Calculated properties

Within DFT-PBEsol, CdO6PbSb2 [R3, No. 146] is found to have a bulk modulus of 38 GPa.
CPdV2 [R3m, No. 160] was studied in MS2 (remark: doubtful: it includes the strain energy of another functional's geometry), where its energy of formation equals -0.42 eV/atom.
Within HISS, AlAuGaMg4Pt3 [P1, No. 1] is found to have a computed band gap of 0.00 eV.
Within MACE-MPA-0 (machine-learned potential), In3GaP3As [Cm] (on the lattice of In3GaP3Sb) (remark: without LO-TO splitting) is found to have a top optical phonon of 303 cm-1.
V2N [Pnnm] was studied in DFT (r2SCAN), where its lowest optical phonon at the zone centre (negative if imaginary) equals 201.1 cm⁻¹.
Within DFT-PBEsol, rutile GeO2 [P42/mnm] (+1% uniaxial strain along [110]) (remark: without LO-TO splitting) is found to have a top optical phonon of 808 cm-1. Experimentally, unstrained GeO2 (rutile, P42/mnm) has a highest zone-centre phonon of 870 cm⁻¹ (single crystal, B2g, Raman).
Within optB86b-vdW, RhCu [Amm2] is found to have a density of states within about 0.2 eV of the Fermi level of 1.378 states/eV per atom.
Within PET-OMat-S (machine-learned potential), CN2Nb2V [Amm2, No. 38] is found to have an energy of formation of -0.84 eV/atom.
cubic Hf3N4 was studied in DFT (r2SCAN), where its volume equals 10.8 Å³/atom. Experiment gives it a volume of 10.75 Å³/atom (diffraction).
B2BaO3S3Zr [P1, No. 1] was studied in r2SCAN+rVV10, where its volume equals 17.5 Å³/atom.
CsF6I [R-3, No. 148] was studied in PET-MAD-S 1.6 (machine-learned potential), where its shear modulus (Hill average) equals 8.67 GPa, its Young's modulus (Hill average) equals 21.51 GPa, its elastic constant C11 equals 32.74 GPa, its elastic constant C12 equals 8.29 GPa, its elastic constant C13 equals 2.61 GPa and its elastic constant C33 equals 32.07 GPa.
Within CAM-B3LYP, O6PbRuTe [P312, No. 149] (under an applied pressure of 2.5 GPa) is found to have a volume of 14.0 Å³/atom.
BaGa3H3Sn3Sr2 [R3, No. 146] was studied in DFT (r2SCAN), where its hole mass (harmonic mean over directions) equals 0.083 m_e.
Within SCAN, BeSeTeZn [Cc, No. 9] is found to have a computed band gap of 2.49 eV.
Within DFT (LDA), AgSTl [P-6m2, No. 187] is found to have an energy of formation of -0.22 eV/atom. Measurements on AgSTl (phase not stated) find a formation enthalpy of -72.9 kJ/mol (298 K, EMF).
LaRu2Sb2 [I4/mmm, No. 139] was studied in MS-PBEl, where its density of states within about 0.2 eV of the Fermi level equals 0.439 states/eV per atom.